When monoclinic Ba<sub>2</sub>SrZnS<sub>4</sub> [P2/m, No. 10] is calculated with r²SCAN, the wavenumber of the lowest-lying optical phonon at the Brillouin zone centre (negative if imaginary) is -86.31 cm-1, the mean electronic dielectric constant ε<sub>∞</sub> is 5.306 and the static refractive index n(0) averaged over directions is 2.304.
We ran HSE06+D3(BJ) on monoclinic HfVS<sub>2</sub>Se<sub>2</sub> [P2/m, No. 10] and found that its density of electronic states g(E) within roughly 0.4 eV on either side of the Fermi level is 0.124 states/eV per atom, its DOS spin polarization near E<sub>F</sub> is 63.04 % and its highest spin moment of any atom is 1.148 Bohr magnetons.
We ran r²SCAN on trigonal Sc<sub>6</sub>O [P-31m, No. 162] and found that its ρ(300 K) is 72.1 μΩ·cm.
When BeHg2Zn2Se5 [I-4m2] is calculated with GGA-PBEsol, the electron band mass is 0.05 mₑ.
When tetragonal Hf<sub>2</sub>TiNi [P4mm, No. 99] is calculated with MACE-MPA-0 (machine-learned potential), the modulus of rigidity (Hill average) is 38.85 GPa, the E<sub>Hill</sub> is 104.9 GPa, the stiffness matrix element C11 is 191.8 GPa, the stiffness matrix element C12 is 70.79 GPa, the stiffness matrix element C13 is 97.85 GPa and the stiffness matrix element C33 is 140.2 GPa.
When tetragonal CsCuC<sub>2</sub> [P4<sub>2</sub>/mmc, No. 131] (+1.5% strain along the [110] axis, no transverse cell relaxation) is calculated with r²SCAN, the wavenumber of the lowest-lying optical phonon at the Brillouin zone centre (negative if imaginary) is 29.34 cm-1, the mean electronic dielectric constant ε<sub>∞</sub> is 3.460 and the static refractive index n(0) averaged over directions is 1.860.
We ran PET-MAD-S 1.6 (machine-learned potential) on orthorhombic CsNO<sub>3</sub> [Pmmn, No. 59] (biaxially strained by -1% in the (100) plane) and found that its V/N is 17.3 Å³/atom. In the lab, unstrained CsNO3 (P31) shows a volume of 17.70 Å³/atom (diffraction).
When tetragonal Zn<sub>2</sub>SnSiN<sub>4</sub> [I-4, No. 82] (biaxially strained by -2% in the (001) plane) is calculated with DFT-LDA, the calculated E<sub>gap</sub> is 2.05 eV.
When ZrSeTe [C2/m] (+1.6% uniaxial strain along [100], other dimensions held) is calculated with rVV10, the calculated E<sub>gap</sub> is 0.00 eV.
When Fe5Ga [Cmmm] (-1.6% biaxial strain in the (001) plane) is calculated with MS-PBEl, the density of electronic states g(E) within roughly 0.2 eV on either side of the Fermi level is 0.612 states/eV per atom, the DOS spin polarization near E<sub>F</sub> is -20.43 % and the highest spin moment of any atom is 2.552 Bohr magnetons.
We ran GGA-PBEsol on orthorhombic PdAs<sub>2</sub> [Pnnm, No. 58] and found that its wavenumber of the lowest-lying optical phonon at the Brillouin zone centre (negative if imaginary) is 96.26 cm-1, its EPC constant λ is 0.232 and its electron mean free path at room temperature is 15.15 nm.
We ran SCAN+rVV10 on tetragonal LaBiO<sub>2</sub>Se [I4mm, No. 107] and found that its V/N is 19.3 Å³/atom.
We ran MACE-MPA-0 (machine-learned potential) on tetragonal Hf<sub>3</sub>Pd<sub>2</sub>Zn [P4mm, No. 99] and found that its modulus of rigidity (Hill average) is 35.85 GPa, its E<sub>Hill</sub> is 98.43 GPa, its stiffness matrix element C11 is 188.5 GPa, its stiffness matrix element C12 is 93.59 GPa, its stiffness matrix element C13 is 123.2 GPa and its stiffness matrix element C33 is 126.7 GPa.
We ran r2SCAN0 on trigonal BaCo<sub>2</sub>F<sub>6</sub> [P-31m, No. 162] (+2.4% strain along the [11-20] axis, no transverse cell relaxation) and found that its magnetic moment is 0.67 μB per atom.
When tetragonal Al<sub>3</sub>PAs<sub>2</sub> [I-4m2, No. 119] (biaxially strained by -1% in the (001) plane) is calculated with SG4, the V/N is 21.7 Å³/atom.
We ran LAK on Ca2MgSe3 [Immm] and found that its V/N is 24.7 Å³/atom.
We ran r²SCAN on orthorhombic Al<sub>4</sub>P<sub>2</sub>AsSb [Pmm2, No. 25] (1.5 GPa) and found that its wavenumber of the lowest-lying optical phonon at the Brillouin zone centre (negative if imaginary) is 74.88 cm-1, its isotropic average of the lattice thermal conductivity tensor at room temperature is 39.94 W/(m·K) and its average κ<sub>L</sub> at room temperature (isotopically pure) is 40.63 W/(m·K).
We ran HSE on monoclinic Fe<sub>2</sub>CoGe [C2/m, No. 12] and found that its calculated E<sub>gap</sub> is 0.00 eV.
When tetragonal ZrS [P4/nmm, No. 129] (biaxially strained by +2% in the (001) plane) is calculated with r²SCAN, the density of electronic states g(E) within roughly 0.2 eV on either side of the Fermi level is 0.663 states/eV per atom and the mean in-plane normal stress in the tension-positive convention is 5.745 GPa.
We ran HSEsol on tetragonal Sr<sub>4</sub>CoAu [P4/mmm, No. 123] and found that its calculated E<sub>gap</sub> is 0.00 eV.
When V5NbC2N4 [Amm2] (on the lattice of Ta5NbC2N4) is calculated with r²SCAN, the ρ(300 K) is 86.0 μΩ·cm.
We ran PET-OMat-S (machine-learned potential) on tetragonal Ti<sub>2</sub>CuAl [P4/mmm, No. 123] and found that its E<sub>form</sub> is -0.24 eV atom⁻¹.
We ran HSE on MgCu2SnTe3Se [Cm] and found that its E<sub>form</sub> is -0.49 eV atom⁻¹.
When tetragonal LaPd<sub>4</sub>Ag<sub>2</sub> [I4/mmm, No. 139] is calculated with vdW-DF-C09, the density of electronic states g(E) within roughly 0.2 eV on either side of the Fermi level is 0.405 states/eV per atom.